Within DFT (PBEsol), HfZrN (P3m1, no. 156) is found to have a bulk modulus B of 169 GPa.

Within DFT (r2SCAN), Hf₃Ni₄Ge₂Si₂ (Immm, no. 71) is found to have a bulk modulus B of 180 GPa.

Within PET-OMat-S (machine-learned potential), Hf2Ir2CoNiAl2 (P-4m2) is found to have a bulk modulus B of 186 GPa.

MoGeSi (P4/nmm, no. 129) was studied in PET-OMat-S (machine-learned potential), where its bulk modulus B equals 161 GPa.

YSc₃Pt₄Ag₄ (Cm, no. 8) was studied in PET-MAD-S 1.6 (machine-learned potential), where its bulk modulus B equals 109 GPa.

FrAgS (Cmcm, no. 63) was studied in DFT (PBEsol), where its bulk modulus B equals 8 GPa.

CdGaSbTe (R3m, no. 160) was studied in PET-OMAD-S (machine-learned potential), where its bulk modulus B equals 41 GPa.

Within DFT (LDA), YGaI4 (C2/m) is found to have a bulk modulus B of 18 GPa.

Ti₅WMn₄ (P4/mmm, no. 123) was studied in MACE-MPA-0 (machine-learned potential), where its bulk modulus B equals 165 GPa.

ordered Zr₁.₅Ti₀.₅Ge (Fmm2, no. 42) was studied in MACE-MPA-0 (machine-learned potential), where its bulk modulus B equals 112 GPa.

Within HISS, TiAuTl (F4̄3m, no. 216) is found to have a bulk modulus B of 122 GPa.

Within MACE-MPA-0 (machine-learned potential), ordered HfZr₀.₅Ti₀.₅O (C2/m, no. 12) is found to have a bulk modulus B of 174 GPa.

Within DFT (PBEsol), Ca₂AgInSe₄ (I4̄2m, no. 121) is found to have a bulk modulus B of 42 GPa.

IrRhNi₂ (I4̄m2, no. 119) was studied in SevenNet-0 (machine-learned potential), where its bulk modulus B equals 278 GPa.

Within EAM (force field), Fe₂Pt₄Ni₃ (C2/m, no. 12) is found to have a bulk modulus B of 204 GPa.

In experiments on GeO2 (Pbcn), the bulk modulus is 256 GPa (powder, diamond-anvil X-ray diffraction). α-PbO2-type GeO₂ was studied in DFT (PBEsol), where its bulk modulus B equals 240 GPa.